formula & space group & case & theory & remark & result & observed \\
\hline
double perovskite TiLa$_{2}$MgO$_{6}$ & - & - & GGA-PBEsol & - & mean atomic volume 12.0 Å³ per atom & volume 12.10 Å³/atom (diffraction) \\
In$_{2}$Sr$_{4}$PN(010) & Amm2 & 3.9 Å film & GGA-PBE & - & mean nearest-neighbour (NN) spacing 2.678 Å; distance between the top and bottom atomic planes of the slab 2.750 Å; closest atom–atom distance 2.236 Å & - \\
MoSi3C4 & P3m1 & - & rev-vdW-DF2 & - & DOS near E$_{F}$ (about ±0.2 eV) 0.170 states/eV per atom & - \\
Co$_{4}$Ru$_{3}$ & C2/m & - & PET-OMat-S (machine-learned potential) & - & compression modulus 177 GPa & - \\
kyanite (Al$_{2}$SiO$_{5}$) & P$\bar{1}$ & V$_{\mathrm{Al}}^{0}$ center (site 4 of 4), 32-atom cell & vdW-DF-cx & - & cell spin magnetic moment 3 μB; largest local magnetic moment (spin contribution) 0.564 μB & - \\
GeSi$_{2}$C$_{2}$Sn & I$\bar{4}$m2 & - & r²SCAN & - & DOS near E$_{F}$ (about ±0.4 eV) 0.102 states/eV per atom & - \\
lonsdaleite (C) & P63/mmc & (10-10) surface, 8.7 Å film, hydrogen-capped & HSEsol & - & theoretical minimum direct energy gap 2.884 eV & bulk C (diamond, Fd-3m): smallest direct gap 7.3 eV (298 K) \\
Al$_{3}$P$_{2}$As(010) & Imm2 & 5.9 Å film & HSE06@PBE & - & electron affinity 4.97 eV & - \\
Mo$_{4}$S$_{3}$Se$_{5}$ & P3m1 & P$_{\mathrm{Se}}$ center (site 5 of 5), 20% P & rev-vdW-DF2 & doubtful & cell spin magnetic moment 0.407 μB; largest local magnetic moment (spin contribution) 0.179 μB & - \\
AgYSi(10$\bar{1}$0) & P$\bar{6}$2m & 18.0 Å film & MACE-MPA-0 (machine-learned potential) & - & surface energy σ 1.46 J/m² & - \\
C40 MoSi$_{2}$(0001) & - & 10.9 Å film & r²SCAN & doubtful: it includes the strain energy of another functional's geometry & surface energy σ 2.13 J/m² & - \\
alpha-GeS & - & two-dimensional (2D) nanosheet, 1 layer & vdW-DF-C09 & doubtful: it relaxed to a cell whose proportions differ from the given one's by over 8% & electron affinity 3.36 eV & GeS (Pnma): electron affinity 4.11 eV (photoemission ionisation energy minus band gap) \\